{"formula": "LiBeAs", "sg": "P6_3mc", "case": "point defect Be_Li⁰, 72-atom simulation cell", "xc": "TASK", "total magnetic moment per cell [μ_B]": 1, "largest local magnetic moment (spin contribution) [μ_B]": 0.234}
{"formula": "PtCu4Ga", "sg": "P-3m1", "case": "(10-10)-oriented surface, 3.6 Å thin film", "xc": "SG4", "near-Fermi-level density of states (DOS, window half-width ≈ 0.2 eV) [states/eV per atom]": 0.487}
{"formula": "ZnSnPSb", "sg": "Cc", "case": "(010)-oriented surface, 8.4 Å thin film", "xc": "GGA-PBEsol", "computed band gap [eV]": 0.4}
{"formula": "InGa3AlSb5", "sg": "Cm", "xc": "PET-OMat-S (machine-learned potential)", "volume per atom [Å³ per atom]": 31}
{"formula": "BaRuCoO5", "sg": "C2/c", "case": "(110)-oriented surface, 10.4 Å thin film", "xc": "HSE", "remark": "doubtful", "largest local magnetic moment (spin contribution) [μ_B]": 2.956}
{"formula": "SrZnSi", "sg": "P6_3/mmc", "case": "point defect Ge_Si, substitution level 1/8", "xc": "r2SCAN+D3(BJ)", "ΔE_sub [eV]": -0.3}
{"formula": "huanzalaite (magnesium tungstate)", "case": "point defect Y_Mg, substitution level 1/4", "xc": "r²SCAN", "computed maximum bandgap in the neighbourhood of the Fermi energy [eV]": 3.496, "computed energy gap between occupied and unoccupied states [eV]": 0.322, "observed": "undoped MgWO4 (P2/c): band gap 4.95 eV (77 K, excitation threshold of thermally stimulated luminescence)"}
{"formula": "silicon phosphide", "case": "2D sheet", "xc": "r²SCAN", "CBM depth below vacuum [eV]": 4.5}
{"formula": "ScNbSi", "sg": "P4/nmm", "case": "(100)-oriented surface, 5.8 Å thin film", "xc": "GGA-PBEsol", "computed band gap [eV]": 0.0}
{"formula": "Mg2Al2S2Se3", "case": "point defect Va_Se⁰ (3-fold site) in a sheet, 36-atom simulation cell", "xc": "LDA", "CBM depth below vacuum [eV]": 4.5}
{"formula": "MgLaCuAsP", "sg": "Cm", "xc": "vdW-DF2", "hole effective mass (harmonic mean over directions) [m_e]": 0.421}
{"formula": "Hf2PtSe4TeS", "sg": "Cm", "xc": "PET-OMat-S+D3(BJ) (machine-learned potential)", "bulk modulus [GPa]": 36}